PBEsol run on strontium vanadium nitride Sr3VN3 [Cmcm, No. 63] finished: calculated widest gap near the Fermi level = 0.623 eV, calculated gap between filled and empty levels = 0.623 eV
PBEsol run on Ta3Cu2Al3 [P3m1], (11-20) surface, 8.7 Å film finished: surface energy = 1.82 J/m²
MS-B86bl run on coesite (silicon(IV) oxide) [C2/c, No. 15] (remark: doubtful: it includes the strain energy of another functional's geometry) finished: energy of formation = -2.68 eV per atom [observed: formation enthalpy -907.7 kJ/mol (298.15 K, lead borate solution calorimetry against quartz)]
r2SCAN run on HfSn2S2Se4, neutral Se vacancy (next to 2 Hf and 1 Sn) in a sheet, 27-atom cell finished: ionization potential = 5.97 eV